{"compound": "ordered Rb0.5Li0.5Br", "space_group": "Immm, no. 71", "method": "r2SCAN+D3(BJ)", "average volume per atom [Å^3/atom]": 31, "observed": "Rb0.5Li0.5Br (Cmcm): volume = 31.56 Å³/atom (diffraction)"}
{"compound": "Nb1 O5 W1", "space_group": "P4/nmm, no. 129", "method": "r2SCAN meta-GGA", "average volume per atom [Å^3/atom]": 14}
{"compound": "La4 Se3 Sn1", "space_group": "I4/mmm, no. 139", "method": "DFT (PBEsol)", "average volume per atom [Å^3/atom]": 29}
{"compound": "ordered NiGe0.25Si0.75", "space_group": "Pmn21, no. 31", "method": "SevenNet-l3i5 (machine-learned potential)", "average volume per atom [Å^3/atom]": 13}
{"compound": "BaYCuSe3", "space_group": "P21/m", "method": "PET-OMAD-S (machine-learned potential)", "average volume per atom [Å^3/atom]": 26}
{"compound": "chromium tetraphosphide", "space_group": "C2/c, no. 15", "method": "DFT (PBEsol)", "average volume per atom [Å^3/atom]": 14}
{"compound": "Cr1 N2 Ta2 W1", "space_group": "P4mm, no. 99", "method": "HSE06 hybrid DFT", "average volume per atom [Å^3/atom]": 12}
{"compound": "Mg1 Sn1 Tm1", "space_group": "I4/mmm, no. 139", "method": "r2SCAN meta-GGA", "average volume per atom [Å^3/atom]": 26}